Zn2OS (space group I-42d) | PBEsol on HSE06 bands with spin–orbit coupling | μ_h,ab (300 K) 8.378 cm² V⁻¹ s⁻¹ | hole mobility μ_h along [001] at 300 K 34.75 cm² V⁻¹ s⁻¹ | ⟨μ_h⟩ in the strained plane (300 K) 21.56 cm² V⁻¹ s⁻¹ | out-of-plane hole mobility at 300 K (normal to the strain plane) 8.378 cm² V⁻¹ s⁻¹
orthorhombic BaYAuTe3 (space group No. 63) | MACE-MPA-0 (machine-learned potential) (remark: without LO-TO splitting) | highest Γ-point phonon frequency 149 cm⁻¹
cubic MnRh (space group No. 221) | r2SCAN+rVV10 | volume per atom 13.7 Å^3/atom; vs experiment: volume = 14.10 Å³/atom (diffraction)
rhombohedral Ba2BiNbO6 (space group No. 148) | HSE06 | theoretical E_g 3.17 eV; vs experiment: Ba2BiNbO6 (double perovskite, R-3): band gap = 2.8 eV (film, 300 K, UV-vis-NIR absorption)
tetragonal Zr3SnO8 (space group No. 121) | PBEsol | highest zone-center phonon frequency of the computed cell 692.1 cm⁻¹
Lu2AuCuGe2 (space group P3m1) | PBEsol | density 11.38 g/cm3 | mean distance to the closest neighbouring atom 2.650 angstrom | length of lattice vector a 4.297 angstrom | unit-cell edge length c 6.898 angstrom | average Lu-site bond length (14 nearest neighbors) 3.092 angstrom
Sr2SnO4 (space group Cmce), -2% biaxial strain in the (100) plane | r2SCAN+D3(BJ) | volume per atom 14.4 Å^3/atom
AgHg2AlSe3S (space group Cm) | r2SCAN | electron effective mass 0.08 m₀
orthorhombic CoGe2 (cobalt digermanide) (space group No. 64), +0.75% biaxial strain parallel to (001) | WC | N(E) within ~0.4 eV of E_F 0.464 states/eV per atom
trigonal SrBiPO6 (space group No. 149) | AM05 | theoretical direct gap E_g,dir 1.731 eV
hexagonal Ag3Sn (space group No. 194) | PET-OMat-S (machine-learned potential) | volume per atom 19.5 Å^3/atom; vs experiment: Ag3Sn (Pmmn): volume = 18.49 Å³/atom (diffraction)
rhombohedral SrLi6F8 (space group No. 148) | r2SCAN (remark: without LO-TO splitting) | highest Γ-point phonon frequency 565 cm⁻¹